Computed values

According to PET-OMat-S (machine-learned potential), hexagonal Na$_{2}$CO$_{3}$ has a volume of 12.7 Å³/atom. Experimentally, Na2CO3 (C2/m) has a volume of 11.56 Å³/atom (295 K, diffraction). At the LAK level, Ga3AlNAs3 (R3m) shows an energy of formation of -0.30 eV/atom. At the r2SCAN meta-GGA level, Au$_{2}$AgSb (P4/mmm, no. 123) (remark: doubtful) shows a mean Fermi velocity of 7.503 10⁵ m/s. According to PET-OMat-S (machine-learned potential), WCo$_{3}$Si$_{4}$ (R3, no. 146) has an elastic constant C44 of 86.76 GPa, a Poisson's ratio (Hill average) of 0.308, a longitudinal speed of sound in a polycrystal of 6.096 km/s, a transverse speed of sound in a polycrystal of 3.210 km/s and an elastic Debye temperature of 464.2 K. According to r2SCAN meta-GGA, TiTa$_{3}$B$_{4}$ (Pmm2, no. 25) (+2.4% uniaxial strain along [001]) has a density of states within about 0.2 eV of the Fermi level of 0.233 states/eV per atom, an energy relative to the unstrained cell of 8.805 meV/atom and a uniaxial stress, positive in tension of 10.24 GPa. According to DFT (PBEsol), CuAu-ordered CuGaS2 (P-4m2) has a volume of 18.6 Å³/atom. As measured, CuGaS2 (I-42d) has a volume of 18.72 Å³/atom (diffraction). According to SevenNet-l3i5 (machine-learned potential), tetragonal URh2Si2 (I4/mmm) ((110) biaxial strain, ε = +1.2%) has an energy relative to the unstrained cell of 4.205 meV/atom and a mean in-plane stress, positive in tension of 3.375 GPa. At the MS-B86bl level, LuSF (P4/nmm, no. 129) shows a volume of 15.5 Å³/atom. In the lab, LuSF (R-3m) shows a volume of 18.72 Å³/atom (diffraction).